Calculated properties

| Formula | Symmetry | System | Functional | Remark | top zone-centre optical mode [1/cm] | expt. |
|---|---|---|---|---|---|---|
| Sc2InAlO6 | R3 | at p = 6 GPa | r²SCAN | without LO-TO splitting | 688 | - |
| CdSc2O4 | Fd-3m | - | MACE-MPA-0 (machine-learned potential) | without LO-TO splitting | 601 | - |
| CaF2 | P42/mnm | ε_biax = +3.6% in the (001) plane, all other strains zero | PBE | without LO-TO splitting | 368 | unstrained CaF2 (fluorite, Fm-3m): highest zone-centre phonon 320 cm⁻¹ (Raman spectroscopy) |
| Al3NiN | Pm-3m | - | SevenNet-l3i5 (machine-learned potential) | without LO-TO splitting | 562 | - |
| PdNi3SiGe3 | Pm | - | MACE-MPA-0 (machine-learned potential) | without LO-TO splitting | 295 | - |
| Al3PAs2 | P3m1 | - | GFN1-xTB (tight binding) | without LO-TO splitting | 425 | - |
| CsBr | Fm-3m | in the CsCl lattice | WC | without LO-TO splitting | 96 | unstrained CsBr (Pm-3m): highest zone-centre phonon 76.39 cm⁻¹ (measured phonon dispersion) |
| SnSi2Ge3 | Imm2 | biaxial ε∥ = -2.4%, (001) plane | PBEsol | without LO-TO splitting | 411 | - |
| B2 NiAl | Pm-3m | -1.6% biaxial strain in the (111) plane | PBEsol | without LO-TO splitting | 329 | - |
| Bi2O2Se | I4/mmm | -2.4% [001] uniaxial strain | PBE+D3(BJ) | without LO-TO splitting | 433 | - |
| wurtzite AlP | - | biaxial ε∥ = +2%, (0001) plane | PBEsol | without LO-TO splitting | 416 | - |
| MgZn3Se2Te2 | P3m1 | - | PET-OMat-S (machine-learned potential) | without LO-TO splitting | 296 | - |
| zinc-blende SiGe | F-43m | -0.75% biaxial strain in the (001) plane | PET-MAD-S 1.6 (machine-learned potential) | without LO-TO splitting | 417 | Si0.5Ge0.5 (diamond-type random alloy, Fd-3m): highest zone-centre phonon 490 cm⁻¹ (film, 300 K, Raman scattering) |
| C15 CaPt2 | - | - | rev-vdW-DF2 | without LO-TO splitting | 227 | - |
| Ag2Cu3NiSn2 | Pm | - | PET-OMat-S (machine-learned potential) | without LO-TO splitting | 197 | - |
| rock salt GeS | Fm-3m | at p = 10 GPa | PBEsol | doubtful; without LO-TO splitting | 94 | - |